First-principles data

crystal	space group	case	theory	remark	ionization potential (IP) [eV]	measured
KH	Fm-3m	(001) surface, 22.4 Å film	r²SCAN+D3(BJ)	-	4.04	-
orthorhombic Li<sub>2</sub>GeO<sub>3</sub>(100) surface	Cmc2<sub>1</sub>, no. 36	film thickness 14.5 Å	PBE+D3(BJ)	-	6.01	-
CdCl2	R-3m	sheet, 1 layer	PBE+D4	-	8.12	-
tetragonal MgHfN<sub>2</sub>(110) surface	I-42d, no. 122	film thickness 8.6 Å	HSE06@PBE	-	4.71	-
tetragonal ZrO<sub>2</sub>(100) surface	P4<sub>2</sub>/nmc, no. 137	film thickness 5.4 Å	PBEsol	-	5.01	-
hexagonal GaS	P-6m2, no. 187	2D slab, 2-layer-thick film	PBE+D3(BJ)	-	5.92	GaS (P63/mmc): ionisation energy = 6.5 eV (ultraviolet photoemission in ultrahigh vacuum)
BiSb<sub>3</sub>Te<sub>4</sub>Se<sub>2</sub>	-	2D slab	PBE	doubtful	5.13	-
BCT-ZnO(100) surface	-	film thickness 8.3 Å	PBE	-	5.43	ZnO (P63mc): ionisation energy = 8 eV (approximate)